Simulation summary

## NbPd₄ (#87)
WC results
density of states within about 0.2 eV of the Fermi level: 0.791 states/eV per atom

## Ga4PAs3 (R3m)
DFT-PBEsol results
formation energy: -0.3 eV/atom

## Ca₄AuCu (#97)
r2SCAN+SOC results
volume: 29 Å³/atom

## BaAl₂TiO₆ (#148)
DD-r2SCANH results
calculated band gap: 6.6 eV

## Ta₃NbW₂Mo₂ (#25)
DFT-PBEsol results
remark: without LO-TO splitting
highest zone-center phonon: 251 cm-1

## TiMg (P4/nmm)
DFT-r2SCAN results
remark: doubtful
mean Fermi velocity: 3.204 10⁵ m/s

## TiZnAl (#187), on the lattice of TiZnGa
DFT-PBEsol results
remark: without LO-TO splitting
highest zone-center phonon: 379 cm-1

## carborundum (SiC) (#156)
HLE17 results
calculated band gap: 2.6 eV
observed: SiC (4H polytype, P63mc): band gap 3.26 eV

## Ga₄P₃As (#156), -1% biaxial strain in the (11-20) plane
DFT-PBEsol results
energy relative to the unstrained cell: 2.307 meV/atom
mean in-plane stress, positive in tension: -1.801 GPa

## Sr₂ScSbO₆ (#225)
r2SCAN+D3(BJ) results
formation energy: -3.0 eV/atom

## LiCo₂GaS₄ (#121)
PBEsol+U results
largest spin moment on one atom: 2.468 μB

## La₂Zn₂AsSbO₂ (#99), +0.8% biaxial strain in the (001) plane
DFT-HSE06 results
volume: 20 Å³/atom

## Ba3La4Se9 (R3)
r2SCAN+D3(BJ)-ATM results
electron effective mass: 1.21 m_e

## NaLiCdO₂ (#156), +3% biaxial strain in the (11-20) plane
DFT-r2SCAN results
static dielectric constant: 11

## RhCu7 (P4/mmm)
HSE12 results
calculated band gap: 0.0 eV

## Sc₂CuAgSe₄ (#8)
r2SCAN+rVV10 results
remark: doubtful: it includes the strain energy of another functional's geometry
formation energy: -1.2 eV/atom

## BaPb₂F₆ (#71)
HISS+SOC results
calculated band gap: 6.0 eV

## HfPdAuGa (#216)
MACE-MPA-0 (machine-learned potential) results
elastic constant C11: 140.3 GPa
elastic constant C12: 141.4 GPa
elastic constant C44: 33.74 GPa

## Mg₂PbGeBi₄ (#82)
MACE-MPA-0 (machine-learned potential) results
formation energy: 0.1 eV/atom

## NiCu₂Sn₂ (#187)
DFT-HSE06 results
bulk modulus: 109 GPa

## CaGa₃Al₄ (#123), on the lattice of SrGa3Al4
DFT-r2SCAN results
density of states within about 0.2 eV of the Fermi level: 0.233 states/eV per atom

## TiSi₅C₆ (#146)
MS1 results
hole mass (harmonic mean over directions): 1.581 m_e

## Au₃Ag (#25), at 1.5 GPa
DFT-PBEsol results
volume: 17 Å³/atom

## Pb₄CdSTe₄ (#166)
PET-OMat-S (machine-learned potential) results
elastic constant C44: 15.78 GPa
Poisson's ratio (Hill average): 0.350
longitudinal speed of sound in a polycrystal: 2.769 km/s
transverse speed of sound in a polycrystal: 1.329 km/s
elastic Debye temperature: 139.8 K